Calculated properties

At the revPBE level, Li2BiNbO6 (Amm2, No. 38) shows a harmonic mean of the directional hole effective masses of 3.322 m_0.
According to DFT (LDA), ordered Sc0.25Ga0.25Al0.5N (P3m1, No. 156) has an a-axis lattice constant of 3.194 Å, a cell parameter along the c axis of 20.57 Å, a ρ of 4.107 g/cm³ and an average distance from each atom to its closest neighbor of 1.917 Å.
At the DFT (PBE) level, Ga6PNAs3Sb (Cm) shows a V/N of 22 A^3/atom.
According to DFT (LDA), ordered ZnS0.5Te0.5 (P3m1, No. 156) has a V/N of 23 A^3/atom.
According to DFT (PBEsol), ScZnAlO4 (R3m) (-1% biaxial strain in the (0001) plane) has an a-axis lattice constant of 3.186 Å, a cell parameter along the c axis of 25.49 Å, a ρ of 4.476 g/cm³, an average distance from each atom to its closest neighbor of 1.922 Å, a smallest first-neighbour distance of oxygen of 1.840 Å and a distance from O to its farthest first-shell neighbor of 2.118 Å.
At the GW (G₀W₀@PBE) level, 2H-GaAs shows a calculated band gap of 0.6 eV. Experimentally, GaAs (zincblende, F-43m) has a band gap of 1.42 eV (300 K, spectroscopic ellipsometry).
According to DFT (LDA), PtPdNi2Si4 (Pm, No. 6) has a ΔH_f of -0.6 eV/atom.
According to DFT (LDA), ordered Na0.5Li0.5Te (P63/mmc, No. 194) has a ΔH_f of -0.7 eV/atom.
According to SevenNet-0 (machine-learned potential), ordered Hf0.5Zr0.5C (P4/mmm, No. 123) (under uniaxial strain of -0.5% in the [001] direction) has a strain energy of 0.501 meV atom⁻¹ and an axial stress under uniaxial loading (tensile positive) of -2.514 GPa.
According to CHGNet 0.3.0 (machine-learned potential), ordered Hf0.25Zr0.75O2 (I-42m, No. 121) has a V/N of 12 A^3/atom.
At the SCAN level, ordered Li2Sn0.5Si0.5P2 (Amm2, No. 38) (under an applied pressure of 12 GPa) shows a density of electronic states g(E) within roughly 0.2 eV on either side of the Fermi level of 0.161 states/eV per atom.
At the DFT (PBE) level, ScGa2AlO6 (R3) (+1.5% biaxial strain in the (0001) plane) shows a calculated direct gap E_g,dir of 3.429 eV.